Calculated properties

Formula & Symmetry & Method & Remark & Atomic volume [Å³ per atom] & experiment \\
\hline
AgNbO3 & Pbcm & revPBE+D3 & - & 12.3 & volume 12.15 Å³/atom (292 K, diffraction) \\
alpha-vanadium(V) oxide & Pmmn, #59 & rev-vdW-DF2 & - & 12.8 & volume 12.65 Å³/atom (diffraction) \\
cubic SrGeO$_{3}$ (strontium germanate) & Pm$\bar{3}$m, #221 & r2SCAN0 & - & 10.7 & SrGeO3 (C2/c): volume 15.91 Å³/atom (293 K, diffraction) \\
tetragonal potassium sodium tin selenide (K$_{3}$NaSn$_{3}$Se$_{8}$) & P4/nbm, #125 & rVV10 & - & 30.9 & - \\
trigonal Cr$_{2}$N (dichromium nitride) & P$\bar{3}$1m, #162 & PBE+D3 & - & 9.5 & volume 9.97 Å³/atom (diffraction) \\
tetragonal lanthanum cobalt germanide (LaCoGe$_{3}$) & I4mm, #107 & HSE06+D3 & - & 17.4 & volume 18.67 Å³/atom (diffraction) \\
CoCO3 & R-3c & B3LYP & - & 9.7 & volume 9.39 Å³/atom (diffraction) \\
β-thorium disilicide & - & PBE0 & - & 20.2 & volume 20.38 Å³/atom (diffraction) \\
defect chalcopyrite cadmium indium telluride & I$\bar{4}$, #82 & revTPSS & - & 35.6 & volume 34.10 Å³/atom (diffraction) \\
tetragonal iron(II) telluride & - & BEEF-vdW & - & 24.6 & FeTe (P63/mmc): volume 17.67 Å³/atom (diffraction) \\
NiAs-type AuSn & - & optB86b-vdW & - & 23.2 & volume 22.35 Å³/atom (diffraction) \\
half-Heusler BiLaPd & - & optB86b-vdW & - & 27.3 & - \\
monoclinic BaO$_{9}$Te$_{4}$ & C2/c, #15 & B3LYP & - & 18.6 & volume 16.88 Å³/atom (293 K, diffraction) \\
tetragonal rubidium tin bromide (RbSn$_{2}$Br$_{5}$) & I4/mcm, #140 & HSEsol & - & 31.9 & - \\
orthorhombic barium hydride & - & B3LYP & - & 19.2 & volume 18.54 Å³/atom (diffraction) \\
orthorhombic TlPbI$_{3}$ (thallium lead iodide) & Cmcm, #63 & revPBE+D3 & D3 may have made this false & 42.3 & volume 40.81 Å³/atom (diffraction) \\
inverse spinel magnesium ferrite & Imma, #74 & PBEsol, at 300 K with vibrations, on the crystal relaxed again in that & - & 10.3 & MgFe2O4 (P4122): volume 9.98 Å³/atom (diffraction) \\
witherite (BaCO3) & Pnma & vdW-DF2 & - & 16.2 & volume 15.23 Å³/atom (298 K, diffraction) \\
B2 ZrRu & Pm-3m & B3LYP & - & 17.7 & volume 17.16 Å³/atom (diffraction) \\
Li2Mo2O5(SeO3)2 & Pmn21 & revPBE+D3 & - & 13.1 & - \\
aragonite-type strontium carbonate & - & r2SCANh & - & 12.9 & volume 12.76 Å³/atom (diffraction) \\
Ni3P & I-4 & optB86b-vdW & - & 10.8 & volume 10.98 Å³/atom (diffraction) \\
delafossite cuprous chromite & - & revPBE+D3 & - & 10.7 & volume 10.91 Å³/atom (diffraction) \\
SrFe2As2 & I4/mmm & AM05 & - & 17.4 & volume 19.04 Å³/atom (diffraction) \\